Calculations on a (010) slab of Ge₂Si₄W₃ in No. 42 (20.6 Å film) with DFT (PBE) yield a theoretical E_gap of 0.00 eV.

Calculations on a (001) slab of ClK (12.4 Å film) with PBE0@PBE yield a theoretical E_gap of 7.03 eV. In experiments on bulk ClK (Fm-3m), the optical gap is 7.8 eV (lowest absorption peak).

Calculations on a (112̄0) slab of ordered ZnSe₀.₅Te₀.₅ in No. 160 (8.4 Å film) with HSE06@PBE yield a theoretical E_gap of 2.47 eV. Experimentally, bulk ZnSe0.5Te0.5 (alloy, F-43m) has a band gap of 2.12 eV.

Calculations on MoSTe in R3m with r²SCAN+rVV10 yield a theoretical E_gap of 0.60 eV.

Calculations on ordered Cd₀.₅Zn₀.₅ClBr in No. 8 with PBE0@PBE yield a theoretical E_gap of 5.06 eV.

With hybrid DFT (HSE06), we obtain for InN a theoretical E_gap of 0.57 eV. As measured, it has a band gap of 0.7 eV (wurtzite, 298 K, approximate).

With DFT (PBE), we obtain for a (112̄0) slab of HgMgTe₃Zn in No. 156 (6.7 Å film) a theoretical E_gap of 1.81 eV.

Calculations on a thin film exposing the (100) face of Sb₂Th (about 9 Å thick) with DFT (r2SCAN) yield a theoretical E_gap of 0.00 eV.

With PBE0, we obtain for ZnSnSb2 in Fdd2 a theoretical E_gap of 1.18 eV. In experiments on ZnSnSb2 (I-42d), the band gap is 0.4 eV.

Calculations on a (010) slab of ordered Hf₀.₅Zr₀.₅O₂ in No. 14 (9.7 Å film) with DFT (PBEsol) yield a theoretical E_gap of 4.06 eV.

With PBE+D3, we obtain for S₃Sb₂ in No. 62 a theoretical E_gap of 1.23 eV. In experiments on it, the band gap is 1.7 eV (orthorhombic stibnite, single crystal, optical absorption).

Calculations on a (001) slab of α-cristobalite GeO₂ in No. 92 (7.2 Å film) with rSCAN yield a theoretical E_gap of 2.76 eV. In the lab, bulk GeO2 (amorphous) shows an optical gap of 5.63 eV.